First-principles data

With r²SCAN, we obtain for ScTi$_2$N$_2$(1 0 0) (space group #71) (thickness t = 9.3 Å) a density of states within about 0.2 eV of the Fermi level of 0.693 states/eV per atom.
Calculations on an iron dopant on a tin site in CsRbSnI$_6$ (space group #216) (1 out of 4) with TPSSh yield a largest spin moment on one atom of 3.543 μB.
Calculations on Cu$_2$ZnAl$_2$(1 0 0) (space group #59) (thickness t = 8.1 Å) with r2SCAN+rVV10 yield a surface energy of 1.59 J/m².
Calculations on FeCo$_5$Pd(11$\bar{2}$0) (space group #160) (thickness t = 6.3 Å) with r²SCAN yield a net moment of 1.79 μB per atom.
Calculations on neutral antisite phosphorus on the aluminum sublattice (site 2 of 3) in In$_3$Al$_3$PAs$_5$ (space group #146) (periodic cell with 24 atoms) with HSE06 yield a theoretical widest gap near the Fermi level of 0.529 eV and a theoretical gap between filled and empty levels of 0.529 eV.
With HSE06, we obtain for CoPt$_2$Cu(11$\bar{2}$0) (space group #160) (thickness t = 5.3 Å) a density of states within about 0.2 eV of the Fermi level of 0.294 states/eV per atom, a spin polarisation near the Fermi level of -11.07 % and a largest spin moment on one atom of 2.384 μB.
With RS-DDH, we obtain for a selenium dopant on a magnesium site in anti-bixbyite Mg$_3$N$_2$ (1 out of 24) a theoretical widest gap near the Fermi level of 2.154 eV and a theoretical gap between filled and empty levels of 2.154 eV. Experimentally, undoped Mg3N2 (Ia-3) has a band gap of 2.8 eV.
With GAM, we obtain for YbZnPb (space group P63mc) (remark: doubtful) a density of states within about 0.2 eV of the Fermi level of 0.215 states/eV per atom.
With SevenNet-l3i5 (machine-learned potential), we obtain for NiAg$_2$Cu$_5$ (space group #160) a shear modulus (Hill average) of 35.79 GPa, a Young's modulus (Hill average) of 98.23 GPa, an elastic constant C11 of 204.1 GPa, an elastic constant C12 of 116.0 GPa, an elastic constant C13 of 84.26 GPa and an elastic constant C33 of 183.7 GPa.
With HISS+SOC, we obtain for the (010) surface of Au2ZnAl2 (space group Pmmn) (8.7 Å film) (remark: doubtful: it includes the strain energy of another functional's geometry) a surface energy of 1.13 J/m².
Calculations on N substituting for O (next to 1 Nb) in NbMoO5 (space group P4/nmm) (1 in 20) with r²SCAN yield a density of states within about 0.4 eV of the Fermi level of 0.272 states/eV per atom.
Calculations on PbSO3 (space group P21/m) with r²SCAN yield a lattice constant a of 4.506 Å, a lattice constant b of 5.341 Å, a lattice constant c of 6.352 Å, a density of 6.490 g/cm³, a mean distance to the nearest neighbour of 1.742 Å and a β of the conventional cell of 106.0 °. In experiments on it, a = 4.542, b = 5.333, c = 6.413 Å (single crystal, X-ray diffraction, on the paper's own axes) and the density is 6.456 g/cm³ (scotlandite, calculated from X-ray cell).